Computed values

With r²SCAN, we obtain for BaZnP2O7 (space group P-1) a lattice constant a of 5.311 Å, a lattice constant b of 7.357 Å, a lattice constant c of 7.595 Å, a cell angle α of 102.57 degrees, a cell angle β of 92.50 degrees and a cell angle γ of 94.11 degrees.

Calculations on Ag<sub>6</sub>Mo<sub>10</sub>O<sub>33</sub> (space group P-1, No. 2) with HSE06+D3 yield a lattice constant a of 7.487 Å, a lattice constant b of 8.209 Å, a lattice constant c of 11.249 Å, a cell angle α of 82.63 degrees, a cell angle β of 77.42 degrees and a cell angle γ of 73.71 degrees.

Calculations on Heusler Co<sub>2</sub>TiSn (space group Fm-3m, No. 225) with r2SCAN0 yield a lattice constant a of 6.106 Å. In experiments on Co2TiSn (Fm-3m), a = 6.07 Å (L2_1).

Calculations on lanthanum magnesium titanate (space group P2<sub>1</sub>/c, No. 14) with vdW-DF-cx yield a lattice constant a of 5.541 Å, a lattice constant b of 5.577 Å, a lattice constant c of 9.589 Å and a cell angle β of 125.20 degrees. When it is measured, a = 5.564 Å (powder XRD, on the paper's own axes).

With B3LYP, we obtain for B33 HfPt (space group Cmcm) a lattice constant a of 3.406 Å, a lattice constant b of 10.499 Å and a lattice constant c of 4.323 Å.

Calculations on barite-type barium chromate with GGA-PBE yield a lattice constant a of 9.130 Å, a lattice constant b of 5.679 Å and a lattice constant c of 7.419 Å. As measured, it has a = 9.117, b = 5.526, c = 7.335 Å (powder X-ray diffraction at ambient conditions, on the paper's own axes).

With r2SCANh, we obtain for Ba<sub>2</sub>GdInSe<sub>5</sub> (space group Cmc2<sub>1</sub>, No. 36) a lattice constant a of 4.300 Å, a lattice constant b of 19.050 Å and a lattice constant c of 13.433 Å. Experiment gives it a = 4.269, b = 18.79, c = 13.269 Å (153 K, diffraction, on the paper's own axes).

With HSEsol, we obtain for Pb<sub>3</sub>Bi(PO<sub>4</sub>)<sub>3</sub> (space group Cc, No. 9) a lattice constant a of 10.359 Å, a lattice constant b of 14.623 Å, a lattice constant c of 8.960 Å and a cell angle β of 125.25 degrees.

Calculations on yttrium chloride (space group C2/m, No. 12) with HSEsol yield a lattice constant a of 6.889 Å, a lattice constant b of 11.909 Å, a lattice constant c of 6.760 Å and a cell angle β of 108.97 degrees. Experiment gives it a = 6.92, b = 11.94, c = 6.44 Å (diffraction, on the paper's own axes).

With r2SCAN+D3, we obtain for L12 ErPt<sub>3</sub> a lattice constant a of 4.045 Å. As measured, it has a = 4.05 Å (ordered Cu3Au type).

With GGA-PBEsol, we obtain for alpha-tellurium dioxide (space group P4<sub>1</sub>2<sub>1</sub>2, No. 92) a lattice constant a of 4.837 Å and a lattice constant c of 7.470 Å. In the lab, TeO2 (P41212) shows a = 4.812, c = 7.616 Å (α (paratellurite), Guinier X-ray powder diffraction).

With PBE0, we obtain for potassium lead chloride (space group P2<sub>1</sub>/c, No. 14) (remark: it relaxed far from the starting structure) a lattice constant a of 8.894 Å, a lattice constant b of 8.121 Å, a lattice constant c of 12.657 Å and a cell angle β of 90.22 degrees.

With r2SCAN0, we obtain for beta-Na2S2 (space group P63/mmc) a lattice constant a of 4.450 Å and a lattice constant c of 10.220 Å. When Na2S2 (P63/mmc) is measured, a = 4.494, c = 10.228 Å (X-ray rotation and powder photographs).

With r2SCAN+D3, we obtain for titanium(III) oxychloride (space group Pmmn, No. 59) a lattice constant a of 3.356 Å, a lattice constant b of 3.761 Å and a lattice constant c of 8.000 Å. In experiments on it, a = 3.365 Å (short in-plane axis, on the paper's own axes).

Calculations on lanthanum copper oxysulfide (space group P4/nmm, No. 129) with vdW-DF2 yield a lattice constant a of 4.107 Å and a lattice constant c of 8.839 Å. In experiments on LaCuOS (P4/nmm), a = 3.999, c = 8.53 Å (X-ray diffraction).

Calculations on Heusler Co<sub>2</sub>FeSi with vdW-DF2 yield a lattice constant a of 5.742 Å. In the lab, it shows a = 5.64 Å (298 K).

With GGA-PBE, we obtain for monoclinic nickel diphosphide a lattice constant a of 6.504 Å, a lattice constant c of 5.628 Å and a cell angle β of 119.44 degrees. In experiments on NiP2 (C2/c), a = 6.374, b = 5.616, c = 5.629 Å (single crystal, 100 K, single-crystal X-ray diffraction, on the paper's own axes).

Calculations on cubic double perovskite strontium aluminum niobate with HSE yield a lattice constant a of 7.771 Å. In experiments on it, a = 7.779 Å (295 K, X-ray powder diffraction).

Calculations on aluminum nitride with r2SCAN+D3 yield a lattice constant a of 3.098 Å and a lattice constant c of 4.961 Å. Experimentally, it has a = 3.11, c = 4.982 Å (fully relaxed).

Calculations on bismuthinite (bismuth sulfide) (space group Pnma, No. 62) with LAK yield a lattice constant a of 11.947 Å, a lattice constant b of 4.075 Å and a lattice constant c of 11.522 Å. Measurements on it find a = 11.316, b = 3.971, c = 11.178 Å (diffraction, on the paper's own axes).

With revPBE, we obtain for triclinic zinc molybdate a lattice constant a of 7.132 Å, a lattice constant b of 8.614 Å, a lattice constant c of 10.178 Å, a cell angle α of 99.82 degrees, a cell angle β of 105.73 degrees and a cell angle γ of 102.40 degrees.

Calculations on D-type erbium(III) sulfide with LDA yield a lattice constant a of 9.896 Å, a lattice constant b of 3.888 Å, a lattice constant c of 17.095 Å and a cell angle β of 98.71 degrees.

With GGA-PBE, we obtain for EuCdGeSe<sub>4</sub> (space group Ama2, No. 40) a lattice constant a of 10.842 Å, a lattice constant b of 10.729 Å and a lattice constant c of 6.743 Å. As measured, it has a = 10.752, b = 10.627, c = 6.674 Å (293 K, X-ray diffraction, on the paper's own axes).

Calculations on terbium iron garnet (space group Ia-3d, No. 230) with GGA-PBEsol yield a lattice constant a of 12.268 Å. In the lab, it shows a = 12.45 Å (garnet).

With vdW-DF-cx, we obtain for potassium lutetium tungstate (space group C2/c, No. 15) a lattice constant a of 10.592 Å, a lattice constant b of 10.246 Å, a lattice constant c of 7.457 Å and a cell angle β of 130.64 degrees. Experiment gives it a = 10.576, b = 10.214, c = 7.487 Å (single crystal, single-crystal X-ray diffraction, on the paper's own axes).

Calculations on Cs<sub>2</sub>ZnGe<sub>3</sub>Te<sub>8</sub> (space group P2<sub>1</sub>2<sub>1</sub>2<sub>1</sub>, No. 19) with r2SCAN+rVV10 yield a lattice constant a of 8.167 Å, a lattice constant b of 13.139 Å and a lattice constant c of 18.851 Å. In the lab, it shows a = 8.134, b = 13.114, c = 18.826 Å (293 K, diffraction, on the paper's own axes).

With revPBE, we obtain for Zn<sub>2</sub>Mo<sub>3</sub>O<sub>8</sub> (space group P6<sub>3</sub>mc, No. 186) a lattice constant a of 5.838 Å and a lattice constant c of 10.170 Å. When Zn2Mo3O8 (P63mc) is measured, a = 5.775, c = 9.915 Å (hexagonal).

Calculations on half-Heusler MnPtSn (space group F-43m, No. 216) with LDA yield a lattice constant a of 6.045 Å. When it is measured, a = 6.25 Å (cubic half-Heusler, 300 K, powder XRD).

Calculations on CeNi2Al3 (space group P6/mmm) with r2SCAN+rVV10 yield a lattice constant a of 5.247 Å and a lattice constant c of 4.010 Å. Experiment gives it a = 5.329, c = 4.052 Å (polycrystal, powder X-ray diffraction).

Calculations on CaFe<sub>4</sub>Sb<sub>12</sub> skutterudite with B3LYP yield a lattice constant a of 9.446 Å. Measurements on CaFe4Sb12 (Im-3) find a = 9.14 Å (powder, 3 K, diffraction).

Calculations on β-PbO2 (space group P42/mnm) with HSE yield a lattice constant a of 4.977 Å and a lattice constant c of 3.359 Å. Experiment gives it a = 4.946, c = 3.379 Å (rutile).

With vdW-DF-cx, we obtain for tetragonal BaC2 (space group I4/mmm) a lattice constant a of 4.319 Å and a lattice constant c of 7.193 Å. Experiment gives BaC2 (I4/mmm) a = 4.4, c = 7.04 Å (CaC2 type).